DFT results

With DFT-HSE06, we obtain for Ba2Se3(010) surface (space group P-1, No. 2) (9.8 Å film) an ionization potential (IP) of 4.25 eV. With DFT-PBEsol, we obtain for a 2D form of GeO (germanium(II) oxide) (space group Pca21, No. 29) (2 layers) an ionization potential (IP) of 5.27 eV. Calculations on ClO4PU(001) surface (space group Cmcm, No. 63) (7.0 Å film) with DFT-r2SCAN yield an ionization potential (IP) of 5.55 eV. With N12, we obtain for a 2D form of ZrS2 (zirconium(IV) sulfide) (space group R-3m, No. 166) (5 layers) an ionization potential (IP) of 6.34 eV. Experimentally, ZrS2 (P-3m1) has an ionisation energy of 6.9 eV (single crystal, (001) face, photoemission threshold). Calculations on Br4HgPb2(110) surface (space group C2/m, No. 12) (4.2 Å film) with DFT-HSE06 yield an ionization potential (IP) of 6.80 eV. Calculations on Al4As4InP(010) surface (space group Cm, No. 8) (4.0 Å film) with DFT-r2SCAN yield an ionization potential (IP) of 5.88 eV. Calculations on a 2D form of Hf2S2Se4Ti (space group C2/m, No. 12) (2 layers) with r2SCAN+D3(BJ) yield an ionization potential (IP) of 5.85 eV. With TASK, we obtain for a 2D form of AcBrFI (space group R3m, No. 160) (1 layer) (remark: doubtful) an ionization potential (IP) of 7.11 eV.